DFT results

With GGA-PBEsol, we obtain for 2H delafossite copper aluminum dioxide (+2.4% biaxial strain in the (0001) plane, other dimensions held) a mean distance to the nearest neighbour of 1.884 Å, a shortest distance from Cu to its first shell of neighbours of 1.866 Å and a longest distance from Cu to its first shell of neighbours of 1.866 Å.
As measured, unstrained IrMn (P4/mmm) has a volume of 13.53 Å³/atom (diffraction). With SevenNet-l3i5 (machine-learned potential), we obtain for IrMn (P4/mmm) (-1.2% biaxial strain in the (001) plane) a volume of 12.8 Å³ per atom.
With PBE+D3(BJ), we obtain for Mo4S4Se3Te (P3m1) a volume of 18.9 Å³ per atom.
With PET-MAD-S 1.6 (machine-learned potential), we obtain for HfZr3O8 (I-42m) (+2% uniaxial strain along [110]) a volume of 11.3 Å³ per atom.
In experiments on unstrained In3GaAs4 (alloy, F-43m), the band gap is 0.57 eV (13 K, photoluminescence). With LAK, we obtain for In3GaAs4 (R3m) (+1.6% biaxial strain in the (0001) plane) a computed smallest direct gap of 0.320 eV.
Calculations on Sn5Ge11 (Pm) (+0.8% biaxial strain in the (001) plane) with PET-OMat-S (machine-learned potential) yield a volume of 28.2 Å³ per atom.
With vdW-DF-cx, we obtain for LiNbSe3 (R-3c) (at 1 GPa) a volume of 22.0 Å³ per atom.
As measured, unstrained ZnS (F-43m) has a volume of 19.09 Å³/atom (diffraction). Calculations on zinc-blende ZnS (F-43m) (+1% uniaxial strain along [111]) with GGA-PBEsol yield a volume of 19.3 Å³ per atom.
With r²SCAN, we obtain for RuAl2 (Fddd) (-2% uniaxial strain along [100]) a lowest optical phonon at the zone centre (negative if imaginary) of 142.0 cm⁻¹.
Calculations on Co3Ru2PtSi3 (Amm2) with GGA-PBEsol yield a net moment of 0.46 μB per atom.
With revPBE+SOC, we obtain for a sheet of GeS an electron affinity of 3.25 eV.
Calculations on Ti2Nb2VN5 (I4mm) (+2% biaxial strain in the (100) plane) with BLYP yield a volume of 10.7 Å³ per atom.
With rev-vdW-DF2, we obtain for WMoO6 (P21/m) (+1% biaxial strain in the (001) plane) a computed band gap of 1.30 eV.
Calculations on FeCo2Pt (Pmmm) with GGA-PBEsol yield a net moment of 1.56 μB per atom.
With GGA-PBE, we obtain for a 2D sheet of ZrSSe (+1% biaxial strain in its plane) a mean electron mass of 0.44 electron masses.
With GGA-PBEsol, we obtain for a 2D sheet of InS (indium(II) sulfide) (on the lattice of InSe) an ionization potential of 6.17 eV.
Calculations on W3NbSe3Te5 (Pm) with PET-OMat-S (machine-learned potential) (remark: doubtful: it includes the strain energy of another functional's geometry) yield an energy of formation of -0.29 eV per atom.
Calculations on InGa5N6 (Cm) (-2% biaxial strain in the (001) plane) with HSE06@PBE yield a computed smallest direct gap of 2.309 eV.
With PBE+D3(BJ), we obtain for Ta3MoS7Se (P3m1) an energy of formation of -1.10 eV per atom.
With r²SCAN, we obtain for Pt2SSe3 (Cm) a computed band gap of 0.00 eV.
With GGA-PBEsol, we obtain for normal spinel nickel(II) aluminate a net moment of 0.29 μB per atom.
With r²SCAN, we obtain for Pb3NiTa2O9 (Cm) a net moment of 0.13 μB per atom.
Calculations on Pb6SeTe5 (P2/m) with PET-OMAD-S (machine-learned potential) yield an energy of formation of -0.39 eV per atom.
With HSEsol, we obtain for SnSi9 (I-4m2) a computed smallest direct gap of 0.775 eV.
Experimentally, SiC (P63mc) has a formation enthalpy of -66.6 kJ/mol (4H). Calculations on 4H-carborundum (P63mc) (started as P63mc (form 1)) with PET-MAD-S 1.6 (machine-learned potential) (remark: doubtful: it includes the strain energy of another functional's geometry) yield an energy of formation of -0.34 eV per atom.
With HSE, we obtain for Ni2STe (Cm) a computed band gap of 0.00 eV.
Experiment gives Si3N4 (amorphous) an electron mass of 0.5 m_e (film, approximate value). Calculations on alpha-trisilicon tetranitride (+0.8% uniaxial strain along [11-20]) with GFN1-xTB (tight binding) yield a mean electron mass of 0.84 electron masses.
Calculations on rhombohedral perovskite lanthanum aluminium oxide (+1.6% biaxial strain in the (0001) plane, other dimensions held) with PET-OMat-S (machine-learned potential) yield an energy relative to the unstrained cell of 7.747 meV/atom and a mean in-plane stress, positive in tension of 6.717 GPa.
With PBE+D3, we obtain for Mg2Br3I (P3m1) a computed smallest direct gap of 3.026 eV.
With PBE+D3(BJ), we obtain for AlGaAsP (Pmm2) a computed band gap of 1.50 eV.
With GGA-PBE, we obtain for B2NP (P3m1) a lattice constant a of 2.897 Å, a lattice constant c of 4.871 Å, a density of 3.124 g/cm³, a mean distance to the nearest neighbour of 1.700 Å, a shortest distance from P to its first shell of neighbours of 1.852 Å and a longest distance from P to its first shell of neighbours of 1.979 Å.
With r²SCAN, we obtain for Al8As7Sb (Pm) (+2.4% uniaxial strain along [010]) a volume of 23.9 Å³ per atom.